Calculated properties

Measurements on Nb3Ga (Pm-3n) find a volume of 17.21 Å³/atom (diffraction). HISS predicts that A15 Nb3Ga has a mean atomic volume of 17.0 Å³ per atom.
r2SCAN meta-GGA predicts that Na3IF2 [P-3m1] has a frequency of the lowest Γ-point optical mode (negative values denote imaginary frequencies) of 71.96 cm⁻¹.